First-principles data

SrNa₂GeS₄ [#161] | r2SCAN-L | heat of formation: -1.34 eV per atom
CdSiO3 [P21/c] | HSEsol | calculated band gap: 4.42 eV [measured: band gap 5.1 eV (powder, 10 K, synchrotron UV-VUV luminescence excitation edge)]
Sr2InNbO6 [P21/c] | RPBE | lattice parameter a: 5.826 Å | lattice parameter b: 5.883 Å | cell length c: 10.118 Å | lattice parameter β: 125.26 degrees [measured: a = 5.733, b = 5.748 Å (X-ray powder diffraction, on the paper's own axes)]
uvarovite (Cr₂Ca₃Si₃O₁₂) | rev-vdW-DF2 | atomic volume: 10.9 A^3/atom [measured: volume 10.79 Å³/atom (diffraction)]
brucite Mg(OH)2 [P-3m1] | r²SCAN | heat of formation: -1.87 eV per atom [measured: formation enthalpy -924.66 kJ/mol, or -1.9167 eV/atom (brucite, 298.15 K)]
rhodium monosilicide [#14] | r²SCAN | atomic volume: 13.2 A^3/atom [measured: volume 13.04 Å³/atom (diffraction)]
sursassite (Mn₂Al₃Si₃O₁₄H₃) | r²SCAN | calculated direct band gap: 3.72 eV
caesium bismuth bromide [#164] | HSE | lattice parameter a: 8.138 Å | cell length c: 10.035 Å [measured: a = 7.972, c = 9.867 Å (X-ray diffraction)]
CdNa₂Ge₂S₆ [#9] | vdW-DF-cx | calculated direct band gap: 2.25 eV
rock-salt CaO [Fm-3m] | B3LYP | calculated band gap: 5.67 eV [measured: band gap 7.03 eV]
niobium triselenide [#11] | HSEsol | heat of formation: -0.82 eV per atom
zinc-blende InAs [F-43m], on the r2SCAN+rVV10 structure | DD-RSH-CAM (remark: without spin–orbit coupling, which may invert its bands) | calculated band gap: 0.47 eV [measured: band gap 0.35 eV (298 K)]
CuLa₃O₂S₃ [#62] | RPBE | atomic volume: 20.1 A^3/atom [measured: volume 19.20 Å³/atom (diffraction)]
zinc-blende cuprous iodide | HSE | calculated band gap: 2.60 eV [measured: band gap 3.0 eV]
Ta₄CaO₁₁ [#182] | r²SCAN | heat of formation: -3.22 eV per atom
orthorhombic germanium(II) sulfide [#62], at the r2SCAN+D4 geometry | r²SCAN (remark: of the electrons alone, at long wavelengths) | refractive index (RI): 3.21 | birefringence δ: 0.117 [measured: refractive index 3.267 (at 589 nm)]